Calculated properties

Ag9 Au2 Pd1 (No. 123) / r2SCAN / bulk modulus 117 GPa
P2 S1 Se1 Y4 (No. 10) / r2SCAN / bulk modulus 89 GPa
Al1 Ni2 Pt2 Ti2 Zn1 (No. 115) / r2SCAN / bulk modulus 192 GPa
NiAl5 (I4/mcm) / r2SCAN / bulk modulus 104 GPa
Ag1 Bi1 O1 Se1 (No. 129) / r2SCAN / bulk modulus 80 GPa
H2 K2 O5 Ru1 (No. 19) / r2SCAN / bulk modulus 31 GPa
C₁₄H₁₈Cl₂N₂O₂ (No. 2) / r2SCAN+rVV10 / bulk modulus 17 GPa
Ga1 O3 Sc1 (No. 148) / r2SCAN / bulk modulus 209 GPa
N1 Sc6 Sn2 (No. 225) / r2SCAN / bulk modulus 87 GPa
MoMnPt2 (P4/mmm) / r2SCAN / bulk modulus 221 GPa
C₁₂H₈CoN₄ (No. 15) / r2SCAN+rVV10 / bulk modulus 21 GPa
Ca(HF2)2 (Fddd) / r2SCAN / bulk modulus 61 GPa
Ge4 Rh4 Y3 (No. 71) / r2SCAN / bulk modulus 142 GPa
Nb1 O3 Sr1 (No. 127) / r2SCAN / bulk modulus 179 GPa
As1 Sc4 Sn1 Te2 (No. 10) / r2SCAN / bulk modulus 70 GPa
C2 P1 Si1 V4 (No. 187) / r2SCAN / bulk modulus 225 GPa
PbNi3(P2O7)2 (P21/c) / r2SCAN+U / bulk modulus 107 GPa
Au2 Si2 Yb1 (No. 139) / r2SCAN / bulk modulus 112 GPa
Ag3 K1 Se2 (No. 12) / r2SCAN / bulk modulus 33 GPa
Au6 Ca1 Mg1 (No. 25) / r2SCAN / bulk modulus 103 GPa
Fe1 Gd1 O3 (No. 62) / r2SCAN+U / bulk modulus 191 GPa; vs experiment: bulk modulus = 182.9 GPa (orthorhombic perovskite, single crystal, high-pressure single-crystal X-ray diffraction)
Ag1 Hf1 Y2 (No. 123) / r2SCAN / bulk modulus 68 GPa
Cr2 Fe3 Mn1 O24 P6 (No. 1) / r2SCAN+U / bulk modulus 156 GPa
C2 Nb1 Ta2 (No. 15) / r2SCAN / bulk modulus 256 GPa